Simulation summary

r2SCAN+rVV10 gives La2Pd2In in P4/mbm a mass density of 8.23 g/cc, an energy above the convex hull of competing phases of -26 meV/atom, an atomization energy per atom of 4.88 eV atom⁻¹ and an electronic density of states at the Fermi level N(E$_F$) of 0.61 per eV per atom. r²SCAN gives Sc7Ge2Te2 in Imm2 a magnetic moment per atom of 0.00 μB per atom. G0W0 with spin-orbit coupling predicts that Ti$_{16}$Bi$_7$SbO$_{44}$ in P1 has a theoretical bandgap of 3.89 eV. r²SCAN predicts that the (101) facet of Pd$_2$Gd$_4$LiSb in I4/mcm has a surface energy per unit area of 1.05 J m⁻². r²SCAN predicts that Th$_2$Ge$_3$ in Fmmm (no spin) has an average volume per atom of 24.4 Å3/atom. HSE06 predicts that stannite GaZn$_2$CuSe$_4$ in I$\bar{4}$2m has a theoretical direct band gap of 1.85 eV. r²SCAN predicts that CrZn$_{11}$Cd$_4$Se$_{16}$ in I222 has a mass density of 5.32 g/cc, an energy above the convex hull of competing phases of 37 meV/atom and an atomization energy per atom of 2.79 eV atom⁻¹. r2SCAN+rVV10 predicts that the (001) surface of HgCd3Te4 in I-42m has a surface energy per unit area of 0.44 J m⁻². LDA predicts that PbAl$_7$Cu$_{24}$ in Imm2 has a bulk modulus B of 162 GPa. r²SCAN gives LiSiON in Pca2$_1$ a shear modulus of 90 GPa and a modulus of elasticity of 213 GPa. r²SCAN gives the (02$\bar{2}$1) facet of Au$_7$CaRa$_{12}$ in R$\bar{3}$ a surface energy per unit area of 0.36 J m⁻². r2SCAN, without spin-orbit coupling, averaged at 300 K, over all directions predicts that CdCa$_2$P$_2$ in Cmc2$_1$ has a direction-averaged hole mass of 0.51 mₑ. r²SCAN predicts that Cu2SBr in I-42d has a shear modulus of 13 GPa and a modulus of elasticity of 38 GPa. RPBE gives the (10$\bar{1}$0) facet of CuY$_3$SiSe$_7$ in P6$_3$ an adsorption energy of atomic hydrogen at the GGA-RPBE level of 1.17 eV. r2SCAN+rVV10 predicts that the (001) facet of dipotassium dimolybdate (K$_2$Mo$_2$O$_7$) in P$\bar{1}$ (remark: about 0.9 eV more on a face of like energy) has an EA (semi-local DFT) of 2.95 eV and an ionisation energy I at the semilocal level of 6.67 eV. r²SCAN gives the (11$\bar{2}$0) facet of Rh$_4$Hf$_3$ in R$\bar{3}$ a WF of 4.05 eV. band alignment (HSE06, as a correction to r2SCAN) gives the (010) facet of MoCa$_2$O$_4$ in Pbca (against: GaN) an E$_{CBM}$ − E$_{CBM}$(GaN) at the HSE06 level of 0.71 eV, a HSE06 valence band offset (hole barrier) from GaN of -2.18 eV and a lowest carrier injection barrier from GaN calculated with the HSE06 hybrid functional of -2.18 eV. r²SCAN gives the (01$\bar{1}$) facet of Ti$_3$HfO$_8$ in P$\bar{1}$ a surface energy per unit area of 1.03 J m⁻². the study of adsorption in BEEF-vdW (on RPBE's structures) gives the (0001) facet of GaMn$_2$TiC$_2$ in P6$_3$/mmc a standard deviation of the hydrogen adsorption energy over the BEEF-vdW ensemble of 0.09 eV, a standard deviation of the nitrogen adsorption energy over the BEEF-vdW ensemble of 0.30 eV and a Bayesian error estimate (BEEF-vdW) for the difference in hydrogen and nitrogen adsorption energies of 0.22 eV. derived from HSE06, and from the study of self-trapping (r2SCAN+rVV10, with the carrier's self-interaction removed), with any spin-orbit correction predicts that BaC4O4 in I4/mcm has a theoretical E$_g$ (incl. any SOC shift) − STH level depth of 2.90 eV. r²SCAN predicts that Fe$_2$DySiC in Cmcm (remark: 4f moments left out) has a magnetic moment per atom of 0.00 μB per atom. BEEF-vdW, on RPBE's structures gives the (10$\bar{1}$0) facet of Mo$_3$CsS$_3$ in P6$_3$/m (remark: relaxed again to a volume 10% larger than its try's) a H adsorption energy (BEEF-vdW) of 0.98 eV, a S adsorption energy (BEEF-vdW) of 0.55 eV and a difference in adsorption energies ΔE$_{ads}$(H) − ΔE$_{ads}$(S) at the BEEF-vdW level of 0.42 eV. r²SCAN gives Co$_4$Mn$_3$Ge in P4/mmm a shear modulus of 119 GPa and a modulus of elasticity of 299 GPa. r²SCAN predicts that dithulium trisulfide (Tm$_2$S$_3$) in P2$_1$/m has an average volume per atom of 22.1 Å3/atom. In the lab, it shows a volume of 22.46 Å³/atom (diffraction).